formula & symmetry & system & method & largest atomic spin magnetic moment [μ_B] & measured \\
\hline
spinel cadmium chromium sulfide & Fd$\bar{3}$m, no. 227 & spins ferromagnetic & LAK & 3.064 & CdCr2S4 (normal cubic spinel, Fd-3m): ordered moment 3 μB (single crystal, for Cr, 2 K, SQUID magnetometry) \\
Cd$_3$Pr & R$\bar{3}$m, no. 166 & +1% biaxial strain in the (0001) plane & DFT-LDA & 2.218 & - \\
Na$_{11}$Li$_3$Mn$_2$O$_9$ & P3, no. 143 & - & PBE+U & 4.530 & - \\
ScBiMn$_2$O$_6$ & R3, no. 146 & +3.6% uniaxial strain along [0001] & DFT-LDA & 4.289 & - \\